First-principles data

When rhombohedral ordered Mg0.4Cd0.4Hg0.2Te [R3m, #160] is calculated with PET-MAD-S 1.6 (machine-learned potential) (remark: without LO-TO splitting), the maximum zone-center phonon frequency (no LO-TO splitting) is 279 1/cm.
When rhombohedral ordered Al0.5Sc0.25Ga0.25N [R3m, #160] is calculated with PBEsol (remark: without LO-TO splitting), the maximum zone-center phonon frequency (no LO-TO splitting) is 746 1/cm.
We ran PBEsol on orthorhombic Ti2In [Cmcm, #63] (remark: without LO-TO splitting) and found that its maximum zone-center phonon frequency (no LO-TO splitting) is 268 1/cm.
We ran MACE-MPA-0 (machine-learned potential) on monoclinic ordered CaAl0.5Ga0.5SbO5 [C2, #5] (remark: without LO-TO splitting) and found that its maximum zone-center phonon frequency (no LO-TO splitting) is 813 1/cm.
We ran HSE06 on triclinic ordered TiSnTe1.5S0.5Se2 [P1, #1] ([010], [001] shear strain component = +1.2%) (remark: without LO-TO splitting) and found that its maximum zone-center phonon frequency (no LO-TO splitting) is 412 1/cm.
When trigonal Si3C [P-3m1, #164] (+2% axial strain in the [11-20] direction) is calculated with PBEsol (remark: without LO-TO splitting), the maximum zone-center phonon frequency (no LO-TO splitting) is 733 1/cm.
When K2NiF4-type Ba2SnO4 is calculated with PBEsol (remark: without LO-TO splitting), the maximum zone-center phonon frequency (no LO-TO splitting) is 601 1/cm.
Measurements on unstrained SiO2 (P42/mnm) find a highest zone-centre phonon of 966.2 cm⁻¹ (Raman). When coesite (SiO2) (ε_biax = +0.5% in the (010) plane) is calculated with PBEsol (remark: without LO-TO splitting), the maximum zone-center phonon frequency (no LO-TO splitting) is 1190 1/cm.
When Ti2InN [R-3m] is calculated with PBEsol (remark: without LO-TO splitting), the maximum zone-center phonon frequency (no LO-TO splitting) is 601 1/cm.
We ran HISS on Hf2RhAu3 [P4mm] (remark: without LO-TO splitting) and found that its maximum zone-center phonon frequency (no LO-TO splitting) is 175 1/cm.
We ran rVV10 on hexagonal HfVS2Te2 [P-6m2, #187] (lattice fixed to that of HfMoS2Te2) (remark: without LO-TO splitting) and found that its maximum zone-center phonon frequency (no LO-TO splitting) is 358 1/cm.
We ran PBEsol on monoclinic AlInGaBAs4 [Pm, #6] (at 3 gigapascals) (remark: without LO-TO splitting) and found that its maximum zone-center phonon frequency (no LO-TO splitting) is 594 1/cm.
When full-Heusler Co2FeAl is calculated with PBEsol (remark: without LO-TO splitting), the maximum zone-center phonon frequency (no LO-TO splitting) is 361 1/cm.
We ran PBEsol on tetragonal Sr2Ir2AlSi [P4mm, #99] (ε_biax = -1.5% in the (001) plane) (remark: without LO-TO splitting) and found that its maximum zone-center phonon frequency (no LO-TO splitting) is 373 1/cm.
When rhombohedral ordered IrPTe0.75S0.25 [R3, #146] (ε_biax = -1.5% in the (0001) plane) is calculated with HISS (remark: without LO-TO splitting), the maximum zone-center phonon frequency (no LO-TO splitting) is 446 1/cm.
When tetragonal TiTa2Cr [P4/mmm, #123] is calculated with r2SCAN (remark: without LO-TO splitting), the maximum zone-center phonon frequency (no LO-TO splitting) is 246 1/cm.
Experiment gives CuInSe2 (I-42d) a highest zone-centre phonon of 212 cm⁻¹ (unpolarised far-infrared reflectivity). We ran r2SCAN on tetragonal CuInSe2 [P-4m2, #115] (remark: without LO-TO splitting) and found that its maximum zone-center phonon frequency (no LO-TO splitting) is 208 1/cm.
When cubic FeCoAl2 [Fm-3m, #225] (at 5 gigapascals) is calculated with PBEsol (remark: without LO-TO splitting), the maximum zone-center phonon frequency (no LO-TO splitting) is 385 1/cm.
When AuAgCu2 [I4/mmm] is calculated with PBEsol (remark: without LO-TO splitting), the maximum zone-center phonon frequency (no LO-TO splitting) is 210 1/cm.
We ran r2SCAN on LiBaAgVSe4 [I-4] (remark: without LO-TO splitting) and found that its maximum zone-center phonon frequency (no LO-TO splitting) is 333 1/cm.
When trigonal PdAg2I6 [P-31m, #162] is calculated with PET-MAD-S 1.6 (machine-learned potential) (remark: without LO-TO splitting), the maximum zone-center phonon frequency (no LO-TO splitting) is 159 1/cm.
When cubic TaW2Ru [F-43m, #216] is calculated with PET-OMat-S (machine-learned potential) (remark: without LO-TO splitting), the maximum zone-center phonon frequency (no LO-TO splitting) is 188 1/cm.
When orthorhombic La3YSb4 [Cmmm, #65] is calculated with r2SCAN (remark: without LO-TO splitting), the maximum zone-center phonon frequency (no LO-TO splitting) is 155 1/cm.
We ran PET-OMat-S+D3(BJ) (machine-learned potential) on In4NSbPAs [Cm] (-0.75% uniaxial strain along [010]) (remark: without LO-TO splitting) and found that its maximum zone-center phonon frequency (no LO-TO splitting) is 477 1/cm.